First-principles data

Task: estimate the DFT-LDA result for wurtzite AlN containing 8.33 at.% indium relative to total cations ((0001) film, equibiaxial strain +1%, one SQS realization, cell contents Al44In4N48) (remark: the same calculation in HSE06 missed its lab check).
Answer: computed band gap (counting any defect levels) 3.44 eV

Task: estimate the HSE06 on r²SCAN+rVV10 geometries result for polar orthorhombic (space group No. 29) ZrO2 with Si on 3.12% of cation sites and uncompensated V_O on 3.12% of the O sublattice (zero external stress, single Zr31SiO62 SQS cell, concerted ferroelectric switching via tetragonal geometry).
Answer: computed band gap (at the transition state) 1.96 eV

Task: estimate the DD-PBE0 on r²SCAN+rVV10 geometries result for a rutile cell of 16 TiO2 formula units with substitution of 1 Sr for Ti and 2 F for O (most stable of the configurations tested, unstressed, P1 space group) (remark: not checked against measurements; the rutile cell can't hold a distortion that may lower it).
Answer: computed band gap 3.29 eV

Task: estimate the HSE06 on r²SCAN+rVV10 geometries result for perovskite BaZrO3 ((111) film at -2% biaxial strain, space group P-1) (remark: not checked against measurements; its symmetry isn't settled).
Answer: computed band gap 4.74 eV

Q: What does DFT (PBEsol) give for In-doped layered hexagonal AlN (16.7% of cation sites, layers held flat) (εxx = εyy = 0% referred to the wurtzite phase's (0001) plane, one SQS realization, Al40In8N48) (remark: the same calculation in HSE06 missed its lab check)?
A: The computed band gap (counting any defect levels) is 2.37 eV.

Q: What does HSE06 hybrid DFT give for polar o-Hf0.5Zr0.5O2 with 9.38% of the cations replaced by Zn and 4.69% of the O sites left vacant as compensation (relaxed lattice parameters and positions (zero stress), one Zr15Hf14Zn3O61 SQS, no configurational averaging) (remark: not checked against measurements)?
A: The computed band gap (counting any defect levels) is 5.08 eV.

Task: estimate the HSE06 on r²SCAN+rVV10 geometries result for a stack of 5 MoSe2 monolayers arranged AbA, BcB, CaC, AbA, BcB from bottom to top (sites labeled bottom to top, uppercase for anions and lowercase for cations) (remark: not checked against measurements).
Answer: computed band gap 1.48 eV

Q: What does DD-PBE0 on r²SCAN+rVV10 geometries give for TiO2 in its anatase form (orthorhombic Imma film, (100) orientation, biaxial strain of +1%) (remark: not checked against measurements)?
A: The computed band gap is 3.52 eV.

Q: What does HSE06 on r²SCAN+rVV10 geometries give for rutile-type TiO2 with 2 substitutional Al on the Ti sublattice and 1 vacancy on the O sublattice per 16-formula-unit cell (lowest arrangement found, (110) film at -1% biaxial strain, space group Fmm2) (remark: not checked against measurements; the rutile cell can't hold a distortion that may lower it; for one orientation of the dopants)?
A: The computed band gap is 3.54 eV.

Q: What does DFT (PBEsol) give for monoclinic (P21/c) HfO2 with Lu on 6.25% of the cation sites and Ta on 6.25% of the cation sites (stress-free, one quasi-random Hf28Lu2Ta2O64 cell) (remark: not checked against measurements)?
A: The computed band gap (counting any defect levels) is 3.58 eV.

Task: estimate the HSE06 on r²SCAN+rVV10 geometries result for polar o-Hf0.5Zr0.5O2 with 6.25% of the cations replaced by Ga and 1.56% of the O sites left vacant as compensation (on a (001) polar-phase template at -3% epitaxial strain, in its own energetically favored orientation, one Hf15Zr15Ga2O63 quasirandom configuration) (remark: not checked against measurements).
Answer: computed band gap (counting any defect levels) 5.13 eV

Task: estimate the r2SCAN meta-GGA result for wurtzite AlN containing 16.7 at.% boron relative to total cations ((0001) film, equibiaxial strain 0%, one SQS realization, cell contents Al40B8N48) (remark: the same calculation in HSE06 missed its lab check).
Answer: computed band gap (counting any defect levels) 5.00 eV

Task: estimate the HSE06 on r²SCAN+rVV10 geometries result for ZrO2 in the antipolar Pbca phase with Sn substituting on 6.25% of cation sites and uncompensated V_O on 1.56% of O sites (relaxed lattice parameters and positions (zero stress), one Zr30Sn2O63 SQS, no configurational averaging) (remark: not checked against measurements).
Answer: computed band gap (counting any defect levels) 3.44 eV

Task: estimate the HSE06 hybrid DFT result for polar o-ZrO2 with 18.8% of the cations replaced by Al and 4.69% of the O sites left vacant as compensation (relaxed lattice parameters and positions (zero stress), one Zr26Al6O61 SQS, no configurational averaging) (remark: not checked against measurements; the polar phase is strongly distorted).
Answer: computed band gap (counting any defect levels) 5.22 eV

Task: estimate the HSE06 on r²SCAN+rVV10 geometries result for tetragonal (P42/nmc) Hf0.5Zr0.5O2 with In on 12.5% of the cation sites and compensating vacancies on 3.12% of the O sites (stress-free, one quasi-random Hf14Zr14In4O62 cell) (remark: not checked against measurements).
Answer: computed band gap (counting any defect levels) 4.84 eV

Q: What does DD-PBE0 on r²SCAN+rVV10 geometries give for orthorhombic SnCaO3?
A: The computed band gap is 4.84 eV.
When it is measured, the band gap is 4.4 eV (powder, diffuse reflectance).

Task: estimate the HSE06 hybrid DFT result for polar orthorhombic (Pca21) ZrO2 with La on 12.5% of the cation sites, Ge on 6.25% of the cation sites and compensating vacancies on 3.12% of the O sites (stress-free, one quasi-random Zr26La4Ge2O62 cell) (remark: not checked against measurements; the polar phase is strongly distorted; a more distorted form of the stress-free polar phase is lower).
Answer: computed band gap (counting any defect levels) 5.09 eV

Task: estimate the HSE06 on r²SCAN+rVV10 geometries result for rutile-type TiO2 with 1 substitutional Pb on the Ti sublattice and 1 vacancy on the O sublattice per 16-formula-unit cell (lowest-energy config. found, stress = 0, SG Cm) (remark: not checked against measurements; the rutile cell is partly reconstructed; the rutile cell can't hold a distortion that may lower it).
Answer: computed band gap 3.43 eV

Task: estimate the r²SCAN+rVV10 result for the non-polar Pbcn phase of Hf0.5Zr0.5O2 with 3.12% of the cations replaced by Co and 1.56% of the O sites vacant for charge compensation (relaxed lattice parameters and positions (zero stress), one Zr16Hf15CoO63 SQS, no configurational averaging) (remark: not checked against measurements).
Answer: computed band gap (counting any defect levels) 1.86 eV

Q: What does HSE06 on r²SCAN+rVV10 geometries give for Mg-substituted m-phase Hf0.5Zr0.5O2 (P21/c) with a Mg cation fraction of 6.25% and a compensating O-vacancy fraction of 3.12% (on a (001) polar-phase template at -2% epitaxial strain, in its own energetically favored orientation, one Hf15Zr15Mg2O62 quasirandom configuration) (remark: not checked against measurements)?
A: The computed band gap (counting any defect levels) is 5.42 eV.

Task: estimate the HSE06 on r²SCAN+rVV10 geometries result for Ti-substituted Pbca ZrO2 (antipolar orthorhombic), Ti/(all cations) = 6.25% (relaxed lattice parameters and positions (zero stress), one Zr30Ti2O64 SQS, no configurational averaging) (remark: not checked against measurements).
Answer: computed band gap (counting any defect levels) 4.65 eV

Task: estimate the HSE06 on r²SCAN+rVV10 geometries result for monoclinic (P21/c) ZrO2 with Gd on 6.25% of the cation sites and compensating vacancies on 1.56% of the O sites (clamped to the polar phase's (001) plane at +2% biaxial strain, in its own lowest orientation, one quasi-random Zr30Gd2O63 cell) (remark: not checked against measurements; 4f levels left out).
Answer: computed band gap (counting any defect levels) 5.17 eV

Task: estimate the optB88-vdW//rev-vdW-DF2 result for orthorhombic Ti7Cl16 (Pnnm) (remark: open d shells are described poorly without a U; on a k-mesh that can miss the band edges).
Answer: computed band gap 0.00 eV

Task: estimate the HSE06 hybrid DFT result for AlN (wurtzite), La content 8.33% of all cation sites, adjacent basal planes filled in turn by La (Al44La4N48 cell at its equilibrium lattice parameters) (remark: this method missed its lab check).
Answer: computed band gap (counting any defect levels) 3.56 eV